First-principles data

[PBEsol] tetragonal SRO (space group I4/mcm): volume = 11.9 Å³ per atom; vs lab value: SrRuO3 (Pnma): volume 12.08 Å³/atom (diffraction)
[PBEsol] Hg₂SeTe (space group R3m): volume = 31.8 Å³ per atom
[PBEsol] IrRu₃Se₈ (space group R-3): volume = 17.4 Å³ per atom
[PET-OMAD-S (machine-learned potential)] wurtzite indium phosphide (space group P6₃mc): volume = 25.4 Å³ per atom; vs lab value: InP (F-43m): volume 25.41 Å³/atom (diffraction)